Computed values

rVV10 run on C2HCl5 (space group Pnma), ε_[001] = +2.4%, uniaxial finished: mean atomic volume = 20.7 Å³/atom
PBEsol+U run on Ca3 Mg4 Sr1 (space group P4/mmm) finished: mean atomic volume = 31.5 Å³/atom
PET-OMat-S (machine-learned potential) run on Hg1 S1 Se1 Zn1 (space group P3m1) finished: mean atomic volume = 25.2 Å³/atom
HSE06 run on magnesium telluride (space group P4_2/mnm), ε_[100] = +0.5%, uniaxial finished: mean atomic volume = 35.2 Å³/atom; vs experiment: unstrained MgTe (P63mc): volume = 32.42 Å³/atom (diffraction)
LDA run on Ge1 Ir2 Ru1 (space group Fm-3m) finished: mean atomic volume = 14.1 Å³/atom
rev-vdW-DF2 run on ruthenium(VIII) oxide (space group C2/c), ε_[100] = +1.5%, uniaxial finished: mean atomic volume = 15.4 Å³/atom
PET-OMat-S (machine-learned potential) run on Au2 Cu1 Sn4 (space group R-3m) finished: mean atomic volume = 23.5 Å³/atom
GAM run on Cd1 F6 Mg1 Tl2 (space group P4/mmm), under 6 GPa pressure finished: mean atomic volume = 15.3 Å³/atom